Computed values

Formula	Symmetry	System	Theory	Result	measured
Ti$_3$Se$_4$	P6$_3$/m, No. 176	Ag$_{Ti}$ center, 1 in 12	r²SCAN	a 9.949 Å; unit-cell edge length c 3.650 Å; average distance from the dopant site to its 6 nearest neighbors 2.749 Å; relative change in volume per atom 2.283 %	-
Al$_6$As$_5$Sb	P-4m2, No. 115	Te$_{As}$ center (site 3 of 3), 1 in 20	r²SCAN	a 4.092 Å; unit-cell edge length c 17.27 Å; average distance from the dopant site to its 4 nearest neighbors 2.702 Å; relative change in volume per atom 0.842 %	-
Cd$_2$Zn$_2$S$_3$Se	Amm2, No. 38	-	r²SCAN	a 3.991 Å; lattice parameter b 8.035 Å; unit-cell edge length c 11.54 Å	-
In3GaN2As2	Cm	-	r²SCAN	a 12.38 Å; lattice parameter b 3.850 Å; unit-cell edge length c 6.743 Å; ρ$_{calc}$ 6.195 g/cm³; mean nearest-neighbour (NN) spacing 2.199 Å; β (conventional cell) 99.13 degrees	-
K4Zr5O12	P-3m1	-	r²SCAN	a 5.829 Å; unit-cell edge length c 10.46 Å	a = 5.821, c = 10.437 Å (diffraction)
KLiRhF$_6$	P312, No. 149	-	r²SCAN	a 5.195 Å; unit-cell edge length c 5.829 Å; ρ$_{calc}$ 3.206 g/cm³; mean nearest-neighbour (NN) spacing 2.012 Å; min. internuclear distance 1.919 Å	-
Pt2Sn5	-	(10-11) film, about 8 Å thick	GGA-PBEsol	a 4.557 Å; lattice parameter b 18.44 Å; mean nearest-neighbour (NN) spacing 2.736 Å; z$_{max}$ − z$_{min}$ of the atomic positions 6.789 Å	-
LiZrNiIn	F-43m, No. 216	Pd$_{Ni}$ center, 1 in 8	r²SCAN	a 6.340 Å; average distance from the dopant site to its 8 nearest neighbors 2.797 Å; relative change in volume per atom 1.254 %	-
Sn2PtS3Se3	P3m1	Ga substituting for Sn (site 1 of 2), 12.5% Ga	r²SCAN+D3(BJ)	a 3.703 Å; unit-cell edge length c 16.84 Å; average distance from the dopant site to its 6 nearest neighbors 2.548 Å; relative change in volume per atom -3.443 %	-
ordered BeS$_{0.5}$Se$_{0.5}$	I-42d, No. 122	As$_{S}$ center, 1 in 8	r²SCAN	a 5.008 Å; unit-cell edge length c 10.20 Å; average distance from the dopant site to its 4 nearest neighbors 2.230 Å; relative change in volume per atom 1.111 %	-
HfTi$_2$N	Cmmm, No. 65	Si$_{Ti}$ center, 1 in 18	r²SCAN	a 4.584 Å; lattice parameter b 8.418 Å; unit-cell edge length c 3.038 Å; average distance from the dopant site to its 2 nearest neighbors 1.969 Å; relative change in volume per atom -1.087 %	-
BaIrRhCu	R3m, No. 160	-	GGA-PBEsol	a 4.332 Å; unit-cell edge length c 16.23 Å	-
Ti$_2$CrPt$_9$	P4/mmm, No. 123	Mo$_{Cr}$ center, 1 in 4	r²SCAN	a 3.919 Å; unit-cell edge length c 11.76 Å; average distance from the dopant site to its 12 nearest neighbors 2.764 Å; relative change in volume per atom 0.313 %	-
β-LaYbS$_3$	-	Sr$_{La}$ center, 1 in 6	r²SCAN	a 3.964 Å; lattice parameter b 12.65 Å; unit-cell edge length c 9.594 Å; average distance from the dopant site to its 8 nearest neighbors 3.112 Å; relative change in volume per atom 0.110 %	-
Nb$_4$ZnSi	P4/mcc, No. 124	-	r²SCAN	a 6.226 Å; unit-cell edge length c 5.105 Å	-
Fe$_2$CoSn	F-43m, No. 216	-	r²SCAN	a 5.973 Å	-